Within GGA-PBE, a sheet of BiSbI2Br4 (remark: doubtful: the cell and its end members may not have kept one structure) is found to have a mixing energy relative to isostructural BiSbI6 and BiSbBr6 sheets of 1.204 meV atom⁻¹.
Within r²SCAN, Al5P2As3 in R3m is found to have an average volume per atom of 22 A^3/atom.
The (11-20) surface of MgZnO2 in R3m (4.9 Å film) was studied in PBE+D3(BJ), where its electron affinity χ equals 3.5 eV.
Within MACE-MPA-0 (machine-learned potential), LiFeVO4 in Cmcm is found to have a largest normal-mode wavenumber at the simulation cell's Brillouin-zone center of 816.1 cm⁻¹.
Within rev-vdW-DF2, an atomically thin sheet of Fe2PBr in P4mm (3-layer) (remark: doubtful) is found to have a WF of 4.6 eV.
The (010) surface of Al3InP2Sb2 in Cm (10.6 Å film) was studied in PET-OMat-S+D3(BJ) (machine-learned potential), where its γ_surf equals 0.8 J/m^2.
Hg substituting for Y in YAlN2 in R-3m (1 in 7) was studied in WC (remark: doubtful: it includes the strain energy of another functional's geometry), where its substitutional energy equals 6.0 eV.
A neutral selenium-on-niobium antisite in a sheet of NbSe2 (36-atom simulation cell) was studied in GGA-PBE, where its thickness between the outermost atoms equals 3.451 angstrom, its mean outward relaxation of the nearest neighbours around the defect equals -0.061 angstrom and its largest displacement magnitude among host-lattice atoms equals 0.209 angstrom.
A lead substitutional on thallium in ZrAl3-type Pd3Tl (dopant: Pb, 12.5%) was studied in GGA-PBEsol, where its density of states within about 0.4 eV of the Fermi energy equals 0.426 states/eV per atom.
A neutral niobium-on-molybdenum antisite in NbMoSe4 in P-6m2 (24-atom simulation cell) was studied in GFN1-xTB (tight binding), where its density of states within about 0.4 eV of the Fermi energy equals 0.735 states/eV per atom.
Within r²SCAN, the (10-10) facet of AgHF2 in R-3m (d_slab = 7.8 Å) is found to have an electron affinity χ of 5.9 eV.
Within HSE, the (111) facet of C in Fd-3m (hydrogen-terminated film, 8.2 Å thick) is found to have a calculated E_g (direct) of 3.537 eV. In experiments on bulk C (diamond, Fd-3m), the smallest direct gap is 7.4 eV (300 K).
NaLaGa8 in C2/m was studied in PET-OMAD-S (machine-learned potential) (remark: without LO-TO splitting), where its highest-frequency Γ mode without LO–TO splitting equals 235 cm⁻¹.
Within HSE06@PBE, the (11-20) facet of CsICl2 in R-3m (d_slab = 9.0 Å) is found to have an electron affinity χ of 3.2 eV.
Within PBE+D3(BJ), ordered Al0.75Ga0.25P in P-43m is found to have an average volume per atom of 20 A^3/atom.
Within GGA-PBEsol, the (11-20) facet of AuAg in R-3m (d_slab = 8.6 Å) is found to have a density of states within about 0.2 eV of the Fermi energy of 0.345 states/eV per atom.
A sheet of InGaSSe in R3m (2 layers) was studied in PBE+D3(BJ), where its avg. NN distance r_NN equals 2.507 angstrom, its thickness between the outermost atoms equals 13.04 angstrom and its mean interlayer d-spacing equals 8.026 angstrom.
Within HSE, the (11-20) surface of alpha-GeTe in R3m (8.4 Å film) is found to have a valence band maximum below the vacuum level of 5.1 eV.
A (001)-oriented film of NiSi (film thickness ~11 Å) was studied in GGA-PBEsol, where its density of states within about 0.2 eV of the Fermi energy equals 0.371 states/eV per atom.
Within r²SCAN+D4, BaMg2Tl in Fm-3m is found to have a density of states within about 0.4 eV of the Fermi energy of 0.387 states/eV per atom.
A neutral H interstitial in Mg2ZnO3 in P-3m1 (under +3% of biaxial strain in the (0001) plane ({111} on the underlying cubic axes), 24-atom cell) was studied in GGA-PBEsol, where its largest displacement magnitude among host-lattice atoms equals 0.299 angstrom.
Within HSE, an atomically thin sheet of HfTe5 in Cmcm (2-layer) (remark: doubtful: the step to a band edge, which was taken from another method's bands, may not hold here) is found to have an electron affinity χ of 4.3 eV.
A neutral mercury vacancy defect in HgZnSSe in R3m (28-atom simulation cell) was studied in rev-vdW-DF2, where its calculated largest energy gap near the Fermi level equals 0.540 eV and its calculated ε(lowest unoccupied) − ε(highest occupied) equals 0.000 eV.
Within WC, RbHgF3 in Pm-3m is found to have an average volume per atom of 19 A^3/atom. Experimentally, it has a volume of 17.86 Å³/atom (diffraction).
Within PW91, L12 Fe3Pt is found to have a total magnetic moment per atom of 2.1 μB/atom. Measurements on Fe0.75Pt0.25 (alloy, Fm-3m) find a saturation moment per atom of 2.2 μB (magnetization).
Within revPBE+D3(BJ), SnSeS in Imma is found to have a calculated energy gap of 0.5 eV. In experiments on SnSeS (alloy, P-3m1), the band gap is 1.59 eV (nanostructure, diffuse reflectance).
Within HSE06@PBE, a neutral O vacancy (site 2 of 3) in Li5SbO5 in C2/m (33-atom cell) is found to have a calculated largest energy gap near the Fermi level of 2.023 eV and a calculated ε(lowest unoccupied) − ε(highest occupied) of 2.023 eV.
The (10-10) facet of Hg3Zn2CdS3Se3 in P31m (d_slab = 12.4 Å) was studied in r²SCAN, where its avg. NN distance r_NN equals 2.418 angstrom, its slab thickness between the outermost nuclei equals 10.84 angstrom and its shortest nearest-neighbor distance equals 2.247 angstrom.
Within HSE06@PBE, a sheet of Sb2S3 in P-3m1 (2 layers) is found to have a calculated energy gap of 0.9 eV. As measured, bulk Sb2S3 (Pnma) has a band gap of 1.7 eV (0 K).
Within GGA-PBEsol, tetragonal BaNi2As2 in I4/mmm is found to have a density of states within about 0.2 eV of the Fermi energy of 0.752 states/eV per atom.
A neutral tungsten vacancy defect in C11b WSi2 (27-atom supercell, W-rich conditions) was studied in DFT-LDA, where its formation energy E_f equals 3.4 eV.
Within GGA-PBE, Hf substituting for Zr in ZrWC in P3m1 (1 in 9) is found to have a density of states within about 0.4 eV of the Fermi energy of 0.551 states/eV per atom.